Computed values

chalcopyrite copper thiogallate
functional: optB88-vdW
volume: 19 A^3/atom
experiment: volume = 18.72 Å³/atom (diffraction)

geikielite (magnesium titanium trioxide) (R-3)
functional: HSEsol
volume: 10 A^3/atom
experiment: volume = 10.25 Å³/atom (diffraction)

perovskite calcium metastannate
functional: PBEsol, at 300 K with vibrations, on the crystal relaxed again in that
volume: 13 A^3/atom
experiment: volume = 12.42 Å³/atom (diffraction)

CdI2-type vanadous chloride
functional: HSE06+D3
volume: 21 A^3/atom

TmIn3 (Pm-3m)
functional: r²SCAN
volume: 24 A^3/atom
experiment: volume = 22.10 Å³/atom (diffraction)

Ba3GeS5 (Pnma)
functional: vdW-DF-cx
volume: 27 A^3/atom
experiment: volume = 27.49 Å³/atom (296 K, diffraction)

spinel ZnCr2Se4
functional: B3LYP
volume: 22 A^3/atom

trilithium nitride (P6/mmm)
functional: HSE06+D3
volume: 10 A^3/atom
experiment: volume = 11.36 Å³/atom (diffraction)

Rb3Ti3O(PO4)3(P2O7) (Pca21)
functional: RPBE
volume: 15 A^3/atom

ceria (ceric oxide), structure from r2SCAN relaxation
functional: AFQMC
remark: in a supercell of 6 atoms, carried to the infinite crystal by the RPA
volume: 13 A^3/atom
experiment: volume = 13.18 Å³/atom (298 K, diffraction)

α-PdSn2
functional: PET-OMATPES (a learned potential that was trained on r²SCAN), at its own relaxed structure and not DFT's
volume: 22 A^3/atom
experiment: volume = 21.37 Å³/atom (diffraction)

UB4 (P4/mbm)
functional: MS2
volume: 10 A^3/atom
experiment: volume = 9.96 Å³/atom (diffraction)

tetragonal LaOCl (P4/nmm)
functional: GGA-PBEsol
volume: 19 A^3/atom
experiment: volume = 19.47 Å³/atom (293 K, diffraction)

akimotoite (MgSiO3) (R-3)
functional: HSE06+D3
volume: 9 A^3/atom
experiment: volume = 8.75 Å³/atom (diffraction)

molybdenum germanide Mo5Ge3 (P63/mcm)
functional: B3LYP
volume: 16 A^3/atom

D023 hafnium trialuminide
functional: rVV10
volume: 17 A^3/atom